Simulation summary

C15 ScIr2 in Fd-3m, cubic | r2SCAN+D4 | mean atomic volume 16.5 Å^3/atom [lab value: volume = 16.53 Å³/atom (diffraction)]
tetragonal vanadium silicide V5Si3 in I4/mcm, tetragonal | r2SCAN+D3 | net magnetic moment μ 0.00 Bohr magnetons per atom
lorándite TlAsS2, geometry: r2SCAN-rVV10 | PBE0 | calculated minimum direct band gap 3.05 eV [lab value: band gap = 2.25 eV (lorandite, single crystal, polarized optical spectroscopy)]
K2ReH9 in P-62m | HSE06 | calculated E_gap 6.44 eV
scheelite-type SrMoO4 in I41/a, on the r2SCAN structure | LC-ωPBE | calculated E_gap 10.84 eV
orthorhombic CsSmGeSe4 in P212121, orthorhombic | r2SCAN (remark: 4f levels left out) | calculated minimum direct band gap 2.12 eV [lab value: band gap = 2.2 eV (orthorhombic)]
monoclinic Pb7O4(BO3)Br3 in C2/c, monoclinic | PBEsol | mean atomic volume 21.1 Å^3/atom [lab value: volume = 21.17 Å³/atom (293 K, diffraction)]
zinc-blende CdSe | HSE06+D3 | mean atomic volume 27.7 Å^3/atom [lab value: CdSe (P63mc): volume = 28.05 Å³/atom (diffraction)]